We ran mBEEF on IrSr2H5 (space group No. 107) (+3.6% uniaxial deformation along [001], cell otherwise fixed) and found that its total energy per atom referenced to zero strain is 4.764 meV atom⁻¹ and its σ (uniaxial, tension positive) is 3.237 GPa.
When Al2CO (space group No. 115) is calculated with mBEEF, the mh* (harmonic average over directions) is 0.710 m0.
We ran r2SCAN on V3HfP2 (space group No. 107) ((110) in-plane biaxial strain of +1.5%, no out-of-plane cell relaxation) and found that its calculated band gap Eg is 0.00 eV.
We ran r2SCAN+rVV10 on Ga3Al2P4Bi (space group No. 160) and found that its volume is 22.2 A^3/atom.
We ran PBEsol on Zn3Mo (space group No. 123) and found that its lowest zone-centre optic mode frequency (negative when imaginary) is 82.52 cm^-1.
When CaC2N2S2 (space group No. 15) is calculated with r2SCAN, the E_form is -0.56 eV atom⁻¹.
We ran rigid-ion Morse (force field) on ZnMgGeO4 (space group No. 36) and found that its frequency of the highest optical mode at Γ in the computed cell is 830.4 cm^-1.
When VSeCl (space group C2/m) is calculated with TM (remark: doubtful: it includes the strain energy of another functional's geometry), the E_form is -1.02 eV atom⁻¹.
When Zn2HfY (space group No. 123) is calculated with PBEsol, the volume is 19.4 A^3/atom.
We ran SOGGA on BaO4IBr (space group No. 41) and found that its mean high-frequency relative permittivity is 3.838 and its directionally averaged long-wavelength refractive index is 1.959.
When Hg2PdY3 (space group No. 164) is calculated with r2SCAN+SOC, the volume is 23.9 A^3/atom.
We ran r2SCAN on Ta2VTiC4 (space group No. 10) and found that its volume is 10.4 A^3/atom.
When Ga4HgP4Te (space group No. 160) (-3.6% (0001) biaxial strain) is calculated with PBEsol, the volume is 21.3 A^3/atom.
In the lab, Cu2SnS3 (Cc) shows a volume of 20.11 Å³/atom (diffraction). We ran OFR2 on Cu2SnS3 (space group Cc) and found that its volume is 19.7 A^3/atom.
We ran MACE-MPA-0 (machine-learned potential) on Ag2SbGaO4 (space group P-3m1) and found that its B0 is 101 GPa.
When Al2Ga4Sb3P3 (space group No. 156) is calculated with r2SCAN, the volume is 24.6 A^3/atom.
When ZnSr2O2ClBr (space group No. 107) is calculated with r2SCAN+D3(BJ), the εs is 10.5.
In experiments on PbZr0.5Ti0.5O3 (alloy, P4mm), the refractive index is 2.54 (film, ellipsometry at 633 nm). In experiments on PbZr0.5Ti0.5O3 (perovskite, P4mm), the electronic permittivity is 5.64 (film, spectroscopic ellipsometry). We ran PBEsol on ordered PbZr0.5Ti0.5O3 (space group No. 6) and found that its mean high-frequency relative permittivity is 5.127 and its directionally averaged long-wavelength refractive index is 2.264.
When CuRuRhTa (space group No. 216) is calculated with HISS, the volume is 14.0 A^3/atom.
We ran r2SCAN on ZnPdYGe2 (space group No. 119) and found that its E_form is -0.70 eV atom⁻¹.
We ran rVV10 on ZnCaSi (space group No. 74) (remark: doubtful: it includes the strain energy of another functional's geometry) and found that its E_form is -0.26 eV atom⁻¹.
When AgCuTi4 (space group No. 123) is calculated with PBEsol+DMFT, the largest long-lived d-shell local moment in the paramagnetic state is 0.112 μB, the maximum equal-time d-shell moment is 1.683 μB and the effective mass enhancement is 1.154.
We ran r2SCAN on Ba2MgO2I2 (space group I4/mmm) and found that its εs is 8.9.
We ran r2SCAN+SOC on NiCu3La6 (space group No. 38) (+1% uniaxial deformation along [010]) and found that its density of electronic states g(E) within roughly 0.2 eV on either side of the Fermi level is 0.963 states/eV per atom.
We ran PET-MAD-S 1.6 (machine-learned potential) on MgHg2Zn2S5 (space group R3m) and found that its c44 is 17.12 GPa, its Poisson's ratio (Hill) is 0.358, its polycrystalline longitudinal sound velocity is 4.097 km s⁻¹, its transverse elastic wave velocity in the polycrystal is 1.924 km s⁻¹ and its Debye temperature from elastic constants is 227.7 K.
Measurements on TiSi2 (Cmcm) find a band gap of 0 eV (C49, metallic, no gap). We ran vdW-DF-cx on C49 TiSi2 (space group Cmcm) and found that its calculated band gap Eg is 0.00 eV.
When Y2C electride (space group No. 166) ((0001) in-plane biaxial strain of +1.6%, no out-of-plane cell relaxation) is calculated with PET-OMAD-S (machine-learned potential), the lowest zone-centre optic mode frequency (negative when imaginary) is 126.3 cm^-1.
When TiPdAu (space group I4mm) is calculated with MACE-MPA-0 (machine-learned potential), the B0 is 159 GPa.
We ran PBEsol+D3(BJ) on CuSiSO2 (space group No. 26) (remark: doubtful: it includes the strain energy of another functional's geometry) and found that its E_form is -1.32 eV atom⁻¹.
We ran HSE06 on NiCuIn4 (space group P4/mmm) (at 1.5 GPa) (remark: without LO-TO splitting) and found that its maximum zone-center phonon frequency (no LO-TO splitting) is 194 cm^-1.
We ran LDA+SOC on Li2BaS2 (space group I4/mmm) and found that its calculated band gap Eg is 1.77 eV.
We ran PBEsol on CdAl4P4Te (space group R3m) (+2% uniaxial strain along [11-20]) (remark: without LO-TO splitting) and found that its maximum zone-center phonon frequency (no LO-TO splitting) is 439 cm^-1.